We ran PBE+D3(BJ) on Ga4P3N in P-43m (remark: doubtful) and found that its density of states within about 0.4 eV of the Fermi level is 0.036 states/eV per atom.

We ran DFT (PBEsol) on a (111) slab of Sr2CoH6 in Fm-3m (4.3 Å film) and found that its calculated band gap is 0.00 eV.

When a sheet of Bi2Te3 in R-3m (1 layer) is calculated with r²SCAN+D3(BJ) (remark: doubtful: it includes the strain energy of another functional's geometry), the formation energy is -0.20 eV per atom.

We ran DFT (PBEsol) on a neutral Ti vacancy defect (site 1 of 2) in Ti3CN2 in Immm (30-atom cell) and found that its density of states within about 0.4 eV of the Fermi level is 0.271 states/eV per atom.

When a neutral W vacancy defect (site 1 of 2) in ordered W0.5Mo0.5Te2 in Pm (24-atom cell, from the pure elements) is calculated with rVV10, the formation energy is 1.37 eV.

When RuCo3Si4 in R3 is calculated with DFT (PBE) (remark: doubtful), the density of states within about 0.4 eV of the Fermi level is 0.514 states/eV per atom and the spin polarisation near the Fermi level is -23.15 %.

When CdZnAsPS6 in P1 is calculated with r²SCAN+rVV10, the calculated band gap is 2.15 eV.

We ran DFT (PBE) on a (100) slab of AgCu2AuSn2 in I4mm (6.3 Å film) and found that its mean distance to the nearest neighbour is 2.683 Å, its distance between the film's outermost nuclei is 4.258 Å and its shortest distance between two atoms is 2.630 Å.

When orthorhombic LaScO3 is calculated with HSE06+D3(BJ)-ATM, the calculated smallest direct gap is 5.894 eV. Experimentally, it has a band gap of 6.0 eV (onset of optical conductivity).

We ran DFT (PBE) on CsNa2BO3 in Pmmn and found that its formation energy is -1.95 eV per atom.

When a (0001) slab of 2H-Ag (14.5 Å film) is calculated with SCC-DFTB (tight binding), the density of states within about 0.2 eV of the Fermi level is 0.360 states/eV per atom.

When the (100) surface of Bi2O2Te in I4/mmm (5.9 Å film) is calculated with DFT (PBE), the work function is 3.72 eV.

When rock-salt TiN in Fm-3m is calculated with LDA (VWN), the density of states within about 0.2 eV of the Fermi level is 0.422 states/eV per atom and the mean Fermi velocity is 7.050 10⁵ m/s.

We ran DFT (r2SCAN) on N on the O site (site 1 of 2) in Cs3TaO8 in I-42m (1 in 16) and found that its net spin moment of the cell is 1.001 μB.

When a neutral interstitial Xe atom in ordered Sn1.5Si1.5N4 in Pm (28-atom cell) is calculated with DFT (r2SCAN), the largest shift of a host atom is 0.394 Å.

We ran DFT (r2SCAN) on a (10-10) slab of ZrSiC2 in P6_3mc (5.7 Å film) and found that its mean distance to the nearest neighbour is 1.899 Å, its distance between the film's outermost nuclei is 5.270 Å and its shortest distance between two atoms is 1.797 Å.

When Al4As3P in P-43m is calculated with DFT (PBE), the electron effective mass is 0.30 electron masses.

When a neutral Bi vacancy defect (site 1 of 2) in monoclinic BaBiO3 in C2/m (30-atom cell, from the pure elements) is calculated with DFT (PBE), the formation energy is 4.23 eV.

When an ultrathin sheet of TiSTe in P3m1 (4 layers) is calculated with DFT (r2SCAN), the calculated band gap is 0.00 eV.

When NaLi2Sc3N3Cl3 in Cm is calculated with DFT (PBEsol), the volume is 14.7 Å³ per atom.

We ran DFT (PBE) on Zn substituting for Al in SbNi2AlO6 in R3 (1 in 4) and found that its substitution energy is 4.29 eV.

When a (10-10) slab of hexagonal close-packed Ni (12.7 Å film) is calculated with DFT (PBEsol), the mean distance to the nearest neighbour is 2.414 Å, the distance between the film's outermost nuclei is 11.07 Å and the shortest distance between two atoms is 2.375 Å.

When Mn2NH in R-3m is calculated with HSEsol, the largest spin moment on one atom is 2.886 μB.

When WGeSi in I4mm is calculated with DFT (PBEsol), the density of states within about 0.2 eV of the Fermi level is 0.158 states/eV per atom, the mean Fermi velocity is 5.013 10⁵ m/s, the shear modulus (Hill average) is 167.5 GPa, the Young's modulus (Hill average) is 397.9 GPa, the elastic constant C11 is 385.6 GPa and the elastic constant C12 is 137.2 GPa.